Simulation summary

Ag4BiSn (F-43m)
functional: r²SCAN
remark: without LO-TO splitting
highest zone-center phonon: 206 cm-1

ordered Ge0.875Sn0.125 (Cm)
functional: GFN1-xTB (tight binding)
remark: without LO-TO splitting
highest zone-center phonon: 242 cm-1
measured: Ge0.875Sn0.125 (alloy, diamond cubic, biaxially strained, Fd-3m): highest zone-centre phonon = 295 cm⁻¹ (film, 125 K, Raman spectroscopy)

GeH2S (Cm)
functional: rVV10
remark: without LO-TO splitting
highest zone-center phonon: 4251 cm-1

AlN (F-43m)
functional: LDA
remark: without LO-TO splitting
highest zone-center phonon: 667 cm-1
measured: AlN (F-43m): highest zone-centre phonon = 646 cm⁻¹ (film, infrared spectroscopic ellipsometry)

I6PdSe2 (P-1), at p = 4 GPa
functional: rev-vdW-DF2
remark: without LO-TO splitting
highest zone-center phonon: 234 cm-1

Cu3Mg2S4Te (R3m), under uniaxial strain of -3% in the [0001] direction
functional: GGA-PBEsol
remark: without LO-TO splitting
highest zone-center phonon: 414 cm-1

stannite CdCu2SnTe4
functional: BEEF-vdW
remark: without LO-TO splitting
highest zone-center phonon: 172 cm-1
measured: highest zone-centre phonon = 196 cm⁻¹ (powder, Raman)

ordered Ba0.5Ca0.5As (P-6m2), under uniaxial strain of -1% in the [1-100] direction
functional: PET-OMat-S+D3(BJ) (machine-learned potential)
remark: without LO-TO splitting
highest zone-center phonon: 206 cm-1

Ga2AlN2P (P3m1)
functional: GGA-PBEsol
remark: without LO-TO splitting
highest zone-center phonon: 632 cm-1

AlHfIr2Y (I-4m2), at the lattice parameters of YTiIr2Al
functional: GGA-PBEsol
remark: without LO-TO splitting
highest zone-center phonon: 367 cm-1

Cr2InB (P63/mmc)
functional: PET-OMat-S (machine-learned potential)
remark: without LO-TO splitting
highest zone-center phonon: 714 cm-1

Cu3Ir4Sn2 (P-3m1)
functional: GGA-PBEsol
remark: without LO-TO splitting
highest zone-center phonon: 212 cm-1

Mg3HgSe4 (P-43m)
functional: PBEsol+D3(BJ)
remark: without LO-TO splitting
highest zone-center phonon: 318 cm-1

N3Sc2Zr (Immm), under uniaxial strain of -1.5% in the [010] direction
functional: r²SCAN
remark: without LO-TO splitting
highest zone-center phonon: 550 cm-1

N6Nb5Ta (R32)
functional: SevenNet-l3i5 (machine-learned potential)
remark: without LO-TO splitting
highest zone-center phonon: 663 cm-1

Ag2Cl6CsY (R-3)
functional: LDA
remark: without LO-TO splitting
highest zone-center phonon: 262 cm-1